Simulation summary

* orthorhombic MnAlGe (Pmmn, #59), up-up-down-down spin configuration: DFT-LDA net magnetic moment 0.00 μB per atom [experimental value: MnAlGe (P4/nmm): net moment 0.567 μB/atom (extrapolated to 0 K, by magnetisation measurements, on a single crystal)]